crystal, space group, system, measured, functional, remark, result
Al2PSb, "R-3m, #166", -, -, revPBE+D3(BJ), -, cell volume per atom 18.5 Å³/atom
Mn2SiSn, "P-6m2, #187", -, -, DFT (LDA), -, maximum atom-resolved spin moment 1.726 Bohr magnetons
Mg2ZnHgSTe3, Pmm2, +1% biaxial strain in the (001) plane, -, HSE06@PBE, -, "calculated direct gap E_g,dir 1.423 eV"
CuAu-ordered AlAs2Ga, -, -, -, PET-OMat-S+D3(BJ) (machine-learned potential), -, cell volume per atom 22.9 Å³/atom
Li2BaTa2O7, I4/mmm, -0.75% uniaxial strain along [110], -, PET-OMat-S (machine-learned potential), -, cell volume per atom 12.5 Å³/atom
anti-CdI2-type CTa2, -, -1% biaxial strain in the (0001) plane, -, PW91, doubtful, mean Fermi velocity ⟨v_F⟩ 4.020 10⁵ m/s
Na2O3Te, "Pma2, #28", +0.75% uniaxial strain along [100], unstrained Na2O3Te (P21/c): volume = 14.67 Å³/atom (diffraction), PET-OMAD-S (machine-learned potential), -, cell volume per atom 15.7 Å³/atom
GaIn2N4Sc, "Cm, #8", at 2.5 GPa, -, revTPSS, doubtful, harmonic average of the effective mass of holes over crystal directions 1.225 m_0
BrIn2Sb, "P-6m2, #187", -, -, rev-vdW-DF2, -, heat of formation -0.23 eV atom⁻¹
O3-NaCoO2, R-3m, -, -, CHGNet 0.3.0 (machine-learned potential), -, cell volume per atom 9.8 Å³/atom
PtSi4Ti3, "Pm, #6", "+1.6% biaxial strain in the (001) plane, other dimensions held", -, DFT-PBEsol, -, mean nearest-neighbour distance 2.499 Å; shortest bond length from Si to its first coordination sphere 2.465 Å; longest Si–neighbour distance in the first coordination sphere 2.793 Å
LuVMo2, P2/m, -, -, DFT-PBEsol, -, calculated band-gap energy 0.00 eV
AlB4P5, "Cm, #8", -, -, GFN1-xTB (tight binding), -, cell volume per atom 13.7 Å³/atom
NbSb2Ta, "Cm, #8", -, -, PET-OMAD-S (machine-learned potential), -, incompressibility 140 GPa
BaHfNiO4, "I4mm, #107", -, -, DFT (LDA), doubtful: it includes the strain energy of another functional's geometry, heat of formation -2.76 eV atom⁻¹
Ca2ZrTiO6, Pmm2, -, -, SevenNet-l3i5 (machine-learned potential), without LO-TO splitting, highest phonon wavenumber at q = 0 (without LO–TO splitting) 736 1/cm
O4SiSn, "Cmmm, #65", -3% biaxial strain in the (001) plane, -, rigid-ion Morse (force field), -, elastic strain energy 29.38 meV/atom; mean in-plane stress (negative in compression) -16.06 GPa
BiIn3SeTe5, Cm, -, -, PBE+D3(BJ), -, calculated band-gap energy 0.00 eV
Au5Ga, "R32, #155", -, -, MACE-MPA-0 (machine-learned potential), -, elastic constant C11 122.3 GPa; elastic constant C12 120.7 GPa; elastic constant C13 108.9 GPa; elastic constant C33 152.6 GPa; elastic constant C44 2.78 GPa
α-cristobalite O2Si, "P41212, #92", at 6 GPa, -, DFT-PBEsol, -, lowest Γ-point phonon frequency excluding acoustic modes (imaginary reported as negative) 89.78 1/cm
Mo7N8W, "P-6m2, #187", -, -, DFT-PBEsol, -, cell volume per atom 9.8 Å³/atom
AlGa2In3N6, "Cm, #8", -, -, DFT-PBE, -, electron effective mass m* 0.09 m_0
MgTe, "P6422, #181", -, MgTe (P63mc): volume = 32.42 Å³/atom (diffraction), MACE-MPA-0 (machine-learned potential), -, cell volume per atom 30.2 Å³/atom
4H-ZnS, P63mc, +0.75% biaxial strain in the (0001) plane, unstrained ZnS (phase not stated): electron mass = 0.28 m_e (at Γ), DFT-PBEsol, -, electron effective mass m* 0.17 m_0
Na2CO3, C2/m, +2% biaxial strain in the (010) plane, -, DFT-PBEsol, doubtful, harmonic average of the effective mass of holes over crystal directions 2.893 m_0
As2CoO7Rb2, "P-421m, #113", -, -, DFT-r2SCAN, -, maximum atom-resolved spin moment 2.670 Bohr magnetons
Au2In, "P63/mmc, #194", -, -, PET-OMat-S (machine-learned potential), -, cell volume per atom 19.8 Å³/atom
Li4MnSb2, "I4/mcm, #140", -, -, DFT-PBE, -, maximum atom-resolved spin moment 3.580 Bohr magnetons
CoNiSi2W8, "P422, #89", -4.5% biaxial strain in the (001) plane, -, MACE-MPA-0 (machine-learned potential), -, cell volume per atom 13.6 Å³/atom
BAl2Sb2As, P3m1, -, -, SevenNet-l3i5 (machine-learned potential), -, lowest Γ-point phonon frequency excluding acoustic modes (imaginary reported as negative) 44.23 1/cm
Mg3In3Si2, Pm, -1.2% biaxial strain in the (001) plane, -, PET-MAD-S 1.6 (machine-learned potential), -, elastic strain energy 1.750 meV/atom; mean in-plane stress (negative in compression) -1.063 GPa
Mg4N4Zr, "P-43m, #215", +1.5% biaxial strain in the (001) plane, -, DFT-PBE, without LO-TO splitting, highest phonon wavenumber at q = 0 (without LO–TO splitting) 628 1/cm